Calculated properties

Compound, Symmetry, Case, Theory, Result, expt.
tetragonal Sr2ZnN2, I4/mmm, -, PET-OMAD-S (machine-learned potential), "lattice thermal conductivity at 300 K, averaged over x, y and z 5.188 W m-1 K-1; κL (⊥ c, 300 K) 4.551 W m-1 K-1; c-axis lattice thermal conductivity at 300 K 6.462 W m-1 K-1; mean κ_lat of the monoisotopic crystal at T = 300 K 5.298 W m-1 K-1", -
cubic NbMo, Pm-3m, -, PET-OMAD-S (machine-learned potential), polycrystalline longitudinal elastic wave velocity vl 5.365 km s⁻¹; shear sound speed (polycrystalline) 2.429 km s⁻¹; Debye characteristic temperature from elastic data 321.6 K, "Nb0.5Mo0.5 (alloy, bcc, Im-3m): Debye temperature 380 K (calorimetric)"
cubic potassium tantalate, -, -, DFT (PBE), calculated lowest direct bandgap 2.865 eV, "smallest direct gap 4.15 eV (295 K, spectroscopic ellipsometry)"
orthorhombic ordered In0.5Al0.5N, Pmc21, on the lattice of GaAlN2, HSE06@PBE, calculated lowest direct bandgap 3.384 eV, "In0.5Al0.5N (alloy, wurtzite, P63mc): optical gap 2.56 eV (film, sputtered on sapphire, degenerate n-type 10^20-10^21 cm-3, Burstein-Moss shifted)"
hexagonal VMoN2, P-6m2, -, DFT (PBEsol), volume 9 Å3/atom, -
rutile SnO2, P42/mnm, -1% uniaxial strain along [001], DFT (PBEsol), mean transverse strain ε_trans 0.368 %, -
B3 beryllium sulfide, -, -, PET-OMAD-S (machine-learned potential), volume 14 Å3/atom, -
tetragonal Ti2RuCu, P4/mmm, -, r2SCAN meta-GGA, lowest optical-branch frequency at the BZ center (negative for an imaginary mode) 143.6 cm^-1, -
cubic C (carbon), Fd-3m, -1.6% biaxial strain in the (001) plane, DFT (PBEsol), density 3.647 g cm⁻³; mean nearest-neighbor separation 1.526 Å; minimum first-shell coordination distance d_min of C 1.526 Å; maximum first-shell C–neighbour separation r_max 1.526 Å; ε⊥ (normal to the (001) plane) 0.429 %, "unstrained C (diamond, Fd-3m): density 3.52 g/cm³ (300 K)"
hexagonal TiTa2N3, P-6m2, -, DFT-LDA, density of electronic states g(E) within roughly 0.2 eV on either side of the Fermi level 0.414 states/eV per atom, -
tetragonal KMgP, P4/nmm, -, revTPSS, volume 25 Å3/atom, -
zinc-blende ZnSe, F-43m, -, DFT (PBEsol), polycrystalline longitudinal elastic wave velocity vl 4.412 km s⁻¹; shear sound speed (polycrystalline) 2.312 km s⁻¹; Debye characteristic temperature from elastic data 273.5 K, "longitudinal speed of sound 4.37 km/s, transverse speed of sound 2.46 km/s, Debye temperature 270 K (calorimetric, T to 0 limit, from fit to heat capacity data)"
epsilon-tantalum nitride, P-62m, -, PET-MAD-S 1.6 (machine-learned potential), volume 11 Å3/atom, volume 11.34 Å³/atom (diffraction)
fcc platinum, -, -1.5% biaxial strain in the (001) plane, r2SCAN meta-GGA, phonon-induced electrical resistivity parallel to the basal plane at 300 K 9.820 μΩ cm; c-axis electron-phonon resistivity at 300 K 9.526 μΩ cm; λ 0.670; average distance an electron travels between collisions at 300 K 5.319 nm, "unstrained Pt (Fm-3m): resistivity 10.6 μΩ cm (bulk), electron–phonon coupling constant 0.6 (empirical, from tunnelling, Tc and specific heat); unstrained Pt (cubic, Fm-3m): resistivity 10.5 μΩ cm (293 K)"
hexagonal molybdenum phosphide, -, -, r2SCAN meta-GGA, lowest optical-branch frequency at the BZ center (negative for an imaginary mode) 398.9 cm^-1, -
rock-salt lead telluride, -, +1.5% biaxial strain in the (001) plane, PBEsol0, calculated band gap 1.6 eV, unstrained PbTe (Fm-3m): band gap 0.29 eV (bulk)
tetragonal ordered ZnTe0.5Se0.5, P-4m2, -, DFT (PBEsol), shear sound speed (polycrystalline) 2.125 km s⁻¹; Debye characteristic temperature from elastic data 241.4 K, -
tetragonal AgAl4, I4/m, on the lattice of CuAl4, DFT (PBEsol), mean nearest-neighbor separation 2.738 Å; average Ag-site bond length (12 nearest neighbors) 2.773 Å, -
orthorhombic WTaSi, Ima2, on the lattice of HfTaSi, DFT (PBEsol), λ 0.966; average distance an electron travels between collisions at 300 K 1.847 nm, -
zinc-blende BP, F-43m, -3% biaxial strain in the (111) plane, DFT (PBEsol), direction-averaged hole mass mh (harmonic mean) 0.283 mₑ; strain-induced change in total energy 32.74 meV per atom; avg. in-plane stress (+ = tension) -15.43 GPa, -
rhombohedral Sc2C (discandium carbide), R-3m, -, DFT (PBEsol), room-temperature resistivity 39 μΩ cm, -
CaC2-I, I4/mmm, -, rev-vdW-DF2, volume 16 Å3/atom, CaC2 (P-1): volume 16.32 Å³/atom (diffraction)
TiNbN2, P-6m2, -, r2SCAN meta-GGA, Debye characteristic temperature from elastic data 786.0 K, -
hexagonal Ti (titanium), P6/mmm, -, MEAM (force field), volume 17 Å3/atom, Ti (P63/mmc): volume 17.66 Å³/atom (diffraction)